Computed values

crystal, symmetry, experiment, theory, bulk modulus K [GPa]
Sr4Cu2O7, "P21/c, monoclinic", -, r²SCAN+U+rVV10, 109
thiospinel CuIr2S4, -, -, r²SCAN+rVV10, 131
brannerite-type zinc metavanadate, -, "bulk modulus = 129 GPa (monoclinic ambient phase, 300 K, high-pressure synchrotron powder XRD)", r²SCAN, 60
Ge5Te6, C2/m, -, r²SCAN, 35
zincochromite (zinc chromite), -, bulk modulus = 183.1 GPa (spinel), r²SCAN+U, 199
RbMnO2, "P-1, triclinic", -, r²SCAN, 53
Er6Ga2Al, Immm, -, r²SCAN+rVV10, 62
InSe2, "C2/m, monoclinic", -, r²SCAN+rVV10, 34
CaNd3O4Se2Br, "Amm2, orthorhombic", -, r²SCAN+rVV10, 71
Pt5Cu2Ge, "Pbam, orthorhombic", -, r²SCAN, 224
Ba3MoO6, "P21/c, monoclinic", -, r²SCAN+U, 103
TiTa6Nb2, "P-3m1, trigonal", -, r²SCAN, 185
LiMgIn, "P3m1, trigonal", -, r²SCAN, 37
Fe3Al2B2, "Cmmm, orthorhombic", -, r²SCAN, 173
TiGeSb, "P4/nmm, tetragonal", -, r²SCAN+rVV10, 111
Mg4TeSe2S, "P63/mmc, hexagonal", -, r²SCAN+rVV10, 66